ordered Hf0.5Zr0.5O2 [R-3m, No. 166]; r²SCAN; computed lowest direct band-gap energy E_dir: 4.144 eV
Ca2CdH6 [I4/mmm, No. 139], lattice fixed to that of Ca2HgH6; HSEsol; computed band gap: 0.44 eV
NaNbS2 [P63/mmc]; GGA-PBE; compression modulus: 77 GPa
cadmium telluride (CdTe) [P6_3/mmc, No. 194]; GGA-PBE; N(E) within ~0.2 eV of EF: 0.215 states/eV per atom; ⟨vF⟩: 4.525 10⁵ m/s
Mg2MnSe3 [C2/m, No. 12]; DFT-LDA; hole effective mass (harmonic mean over directions): 0.473 m0; largest local spin magnetic moment μ_spin: 4.576 μ_B
KNaPbN2 [P-4m2, No. 115], uniaxial strain ∥ [110]: +1.5%; rSCAN (remark: doubtful); N(E) within ~0.2 eV of EF: 0.092 states/eV per atom
lanthanum aluminate (LaAlO3) [I4/mcm, No. 140], +4.5% [110]/[001] shear strain; PBE0@PBE; computed lowest direct band-gap energy E_dir: 6.104 eV; vs experimental value: unstrained LaAlO3 (perovskite, R-3c): band gap 5.6 eV
CoNi2Cu3Sn2 [Pm, No. 6], uniaxial strain ∥ [100]: +3%; GGA-PBEsol; lattice parameter a: 4.840 Å; b-axis lattice constant: 4.193 Å; c: 5.163 Å; ρ: 9.579 g/cm³; mean NN distance: 2.549 Å; minimum first-shell distance around Co: 2.579 Å
Co2NiSi6 [I4/mmm, No. 139], (001)-plane biaxial strain: -1.2%; GGA-PBE; ε⊥ (normal to the (001) plane): 1.534 %
BaB6 [Pm-3m], +3% biaxial strain in the (111) plane, other dimensions held; PET-OMat-S (machine-learned potential); minimum optical phonon frequency ω_min at the Γ point (imaginary modes negative): 147.3 cm^-1
InGaO3 [C2/m, No. 12]; SevenNet-0+D3(BJ) (machine-learned potential); cell volume per atom: 11.8 Å³/atom; vs experimental value: InGaO3 (P63/mmc): volume 11.42 Å³/atom (diffraction)
La2YLuO6 [P3m1, No. 156], uniaxial strain ∥ [0001]: +1%; MACE-MPA-0 (machine-learned potential); cell volume per atom: 15.1 Å³/atom
cobalt monoboride (CoB) [Pnma, No. 62]; GGA-PBEsol; cell volume per atom: 7.6 Å³/atom; vs experimental value: volume 7.86 Å³/atom (diffraction)
ZrTiCl8 [P2], +0.5% biaxial strain in the (001) plane; DFT-LDA; computed lowest direct band-gap energy E_dir: 2.379 eV
SnWO5 [I4mm, No. 107]; GGA-PBE; average electron effective mass: 1.03 m0
WMo3S4Se4 [P3m1, No. 156]; PBE+D3(BJ); cell volume per atom: 18.5 Å³/atom
Ti6C5 [C2/m, No. 12]; r²SCAN; mean distance between the titanium site and the 5 closest atoms: 2.152 Å
ordered InAs0.5Sb0.5 [P-4m2, No. 115]; r²SCAN; lattice parameter a: 4.481 Å; c: 6.338 Å; ρ: 5.563 g/cm³; mean NN distance: 2.715 Å; minimum first-shell distance around As: 2.684 Å; distance from As to its farthest first-shell neighbor: 2.684 Å
PtPdTeSe3 [Pc]; rev-vdW-DF2; E_f: -0.23 eV per atom
zirconium digermanide (ZrGe2) [Cmcm, No. 63], uniaxial strain ∥ [100]: +3.6%; MACE-MPA-0 (machine-learned potential); cell volume per atom: 18.5 Å³/atom; vs experimental value: unstrained ZrGe2 (Cmcm): volume 17.78 Å³/atom (diffraction)
TaMo2N3 [P-3m1, No. 164]; GGA-PBE; N(E) within ~0.4 eV of EF: 0.418 states/eV per atom
Ga2InN3 [P3m1, No. 156]; GGA-PBEsol; ρ: 6.454 g/cm³; mean NN distance: 1.968 Å; lattice parameter a: 3.290 Å; c: 8.130 Å; mean distance between the indium site and the 4 closest atoms: 2.109 Å
2H-tantalum disulfide, under 6 GPa; PBE+D3(BJ); N(E) within ~0.2 eV of EF: 0.747 states/eV per atom
YNi2B2C [I4/mmm], -1% uniaxial strain along [001]; r²SCAN; N(E) within ~0.2 eV of EF: 0.445 states/eV per atom